Computed values

Within GGA-PBEsol, monoclinic Ca4SeS5 (Cm) (at the lattice parameters of Ba4SeS5) (remark: doubtful: a control may not isolate what it is meant to, or may not be quite as described) is found to have an average ε∞ of 6.657.
rhombohedral Zn2HfSnO6 (R3) was studied in r2SCAN+D3(BJ)-ATM, where its average ε∞ equals 4.299, its zero-frequency electronic refractive index (directional average) equals 2.073 and its double refraction (ne − no) equals -0.107.
LiHg2BSe4 (I-4) (-1.5% biaxial strain in the (001) plane) was studied in r2SCAN meta-GGA (remark: doubtful), where its average ε∞ equals 8.299 and its zero-frequency electronic refractive index (directional average) equals 2.881.
monoclinic YSc2In2N5 (Cm) was studied in GGA-PBEsol, where its average ε∞ equals 9.595 and its zero-frequency electronic refractive index (directional average) equals 3.098.
tetragonal CdGa2Te4 (P-42m) was studied in GGA-PBEsol (remark: doubtful), where its average ε∞ equals 10.82 and its zero-frequency electronic refractive index (directional average) equals 3.289. Experiment gives CdGa2Te4 (I-4) a refractive index of 3 (spectroscopic ellipsometry).
orthorhombic BaGa2SeSTe2 (Ama2) was studied in GGA-PBEsol (remark: doubtful), where its average ε∞ equals 7.363 and its zero-frequency electronic refractive index (directional average) equals 2.713.
Within r2SCAN+D4, tetragonal Lu3O4Br (P4/mmm) is found to have an average ε∞ of 4.153, a zero-frequency electronic refractive index (directional average) of 2.038 and a double refraction (ne − no) of -0.172.
hexagonal Cs3AuO (P63/mmc) was studied in GGA-PBEsol, where its average ε∞ equals 4.871 and its zero-frequency electronic refractive index (directional average) equals 2.207.
orthorhombic MgZn4S3Te2 (Imm2) (uniaxial strain ∥ [100]: +1%) was studied in GGA-PBEsol (remark: doubtful), where its average ε∞ equals 6.858 and its zero-frequency electronic refractive index (directional average) equals 2.619.
monoclinic Sr2SnS3 (C2/c) was studied in r2SCAN meta-GGA, where its average ε∞ equals 6.191 and its zero-frequency electronic refractive index (directional average) equals 2.488.
Fr2Ga2P2O (C2/m) was studied in GGA-PBEsol (remark: doubtful), where its average ε∞ equals 6.924 and its zero-frequency electronic refractive index (directional average) equals 2.631.
tetragonal Cs2Na2Mg4AsP3 (I4mm) was studied in r2SCAN meta-GGA, where its average ε∞ equals 5.760 and its zero-frequency electronic refractive index (directional average) equals 2.400.
Within EV93, orthorhombic BaHgSe2 (Amm2) (uniaxial strain ∥ [100]: -1%) is found to have an average ε∞ of 6.650 and a zero-frequency electronic refractive index (directional average) of 2.579.
Within r2SCAN meta-GGA, monoclinic K2HfF4Cl2 (C2/m) is found to have an average ε∞ of 2.312 and a zero-frequency electronic refractive index (directional average) of 1.520.
monoclinic InGa2P3 (Cc) was studied in r2SCAN meta-GGA, where its average ε∞ equals 9.559 and its zero-frequency electronic refractive index (directional average) equals 3.092.
hexagonal Lu2Cl3I3 (P-6) (at the lattice parameters of La2Cl3I3) was studied in SG4, where its average ε∞ equals 4.872, its zero-frequency electronic refractive index (directional average) equals 2.207 and its double refraction (ne − no) equals 0.098.
MgIn2S4 (I-4) was studied in r2SCAN meta-GGA, where its average ε∞ equals 4.848, its zero-frequency electronic refractive index (directional average) equals 2.202 and its double refraction (ne − no) equals 0.051.
RbMg4Sb3 (R-3m) was studied in GGA-PBEsol (remark: doubtful), where its average ε∞ equals 9.117, its κl,avg (300 K) equals 2.189 W m⁻¹ K⁻¹, its κL perpendicular to c at room temperature equals 2.442 W m⁻¹ K⁻¹, its lattice contribution to the c-axis thermal conductivity at room temperature equals 1.682 W m⁻¹ K⁻¹, its orientation-averaged phonon thermal conductivity at room temperature for isotopically pure material equals 2.207 W m⁻¹ K⁻¹ and its zero-frequency electronic refractive index (directional average) equals 3.019.
Within GGA-PBEsol, tetragonal MgAg2SiSe4 (I-42m) (remark: doubtful) is found to have an average ε∞ of 7.691 and a zero-frequency electronic refractive index (directional average) of 2.773.
rhombohedral Sc2PbTiO6 (R3) was studied in AM05+U, where its average ε∞ equals 5.979, its zero-frequency electronic refractive index (directional average) equals 2.445 and its double refraction (ne − no) equals -0.083.
Within GGA-PBEsol, tetragonal CsCaBr3 (P4/mbm) is found to have an average ε∞ of 3.161, a zero-frequency electronic refractive index (directional average) of 1.778 and a double refraction (ne − no) of 0.009.
Within r2SCAN+D3(BJ)-ATM, tetragonal MgZnGeSe4 (I-4) is found to have an average ε∞ of 5.696, a zero-frequency electronic refractive index (directional average) of 2.386 and a double refraction (ne − no) of 0.059.
Within GGA-PBEsol, monoclinic Sr4PbTe4Se (Cm) is found to have an average ε∞ of 7.934 and a zero-frequency electronic refractive index (directional average) of 2.817.
Within N12, CO2 (C2) is found to have an average ε∞ of 2.783 and a zero-frequency electronic refractive index (directional average) of 1.668. In the lab, CO2 (solid, Pa-3) shows a refractive index of 1.41 (at 589 nm).